Simulation summary

KZn₄P₃ (space group No. 166); r2SCAN; electron effective mass for density of states calculations: 2.4 m_0; N_c at 300 K: 9.3e+19 cm^-3; CB1–CB2 separation: 0.78 eV; effective hole mass: 0.51 m_0; m*_DOS,h: 1.1 m_0; valence band effective density of states N_v at 300 K: 2.9e+19 cm^-3
MnNiSn (space group No. 216); r2SCAN; first-neighbor distance r(Mn–Ni): 2.55 Å; first-neighbor distance r(Ni–Sn): 2.55 Å
Mn₅Al₂SiB₂ (space group No. 127); r2SCAN; formation enthalpy: -0.26 eV/atom
SrMgAgSi2 (space group I-4m2); r2SCAN; unscreened Drude ħω_p: 4.30 eV; unscreened plasma energy (minimum over polarisation directions): 4.01 eV; energy of the lowest-lying plasmon: 13.28 eV; total solar absorptance of an opaque surface: 54 %; fraction of daylight transmitted by a 10-nm-thick film: 33 %; energy width ΔE of the hyperbolic window: 0.06 eV
LaIr₂SnP (space group No. 129), Mössbauer hyperfine parameters of 193Ir; r2SCAN; ⟨δ⟩ relative to Ir metal: -0.24 mm/s
Zr4AuC2P (space group P-6m2); r2SCAN; DOS at the Fermi level (SOC included): 0.40 per eV per atom
La₂Ir₃AuGa₄ (space group No. 115); r2SCAN; per-atom electron population of the occupied La(5d) states: 2.0; normalized first moment of the occupied La 5d projected density of states about E_F: -2.93 eV; per-atom electron population of the occupied La(4f) states: 0.2; normalized first moment of the occupied La 4f projected density of states about E_F: -1.94 eV; per-atom electron population of the occupied Ir(5d) states: 8.1; normalized first moment of the occupied Ir 5d projected density of states about E_F: -2.64 eV
CaMg₂In₉ (space group No. 123); r2SCAN; Im ε_inter at ħω = 3 eV: 6.9; Im ε_inter at ħω = 5 eV: 1.8
BaGa₂ (space group No. 74); r2SCAN; unsigned quadrupole coupling constant (QCC) of Ga: 5.83 MHz; max. NQR freq. (Ga): 3.14 MHz; vs measured: BaGa2 (P6/mmm): quadrupole coupling 18.4 MHz (for Ga, for ⁶⁹Ga, by nuclear magnetic resonance, on a powder)
Ba₂Sn₃ (space group No. 64); r2SCAN; atomic volume: 35.6 Å³ per atom
Ca₃Pd₂Pt (space group No. 65); r2SCAN; calculated E_g: 0.00 eV
strontium metaphosphate (space group No. 14); r2SCAN; ratio of bulk to shear moduli (K/G): 1.96; longitudinal elastic wave velocity (v_l): 5.24 km s⁻¹; S-wave velocity V_S: 2.89 km s⁻¹; mean sound speed: 3.22 km s⁻¹; Debye temperature (Θ_D): 395 K; lower limit of lattice thermal conductivity: 1.0 W/(m·K)
GaPoCl (space group Pnnm); r2SCAN+rVV10; energy above the convex hull: 0.0 meV per atom; cohesive energy: 3.05 eV/atom; D_calc: 5.84 g/cc; energy of formation including the spin-orbit interaction: -0.730 eV/atom
bismuth phosphide (space group No. 12); r2SCAN+rVV10; single-crystal elastic constant C46: 0.9 GPa
Sr₃CaCu (space group No. 221); r2SCAN; mean interband ε″ (800–2500 nm): 25
CsBaHg₄ (space group No. 191); r2SCAN; wavelength of the dip in R(λ): 460 nm; reflectivity at the dip: 34 %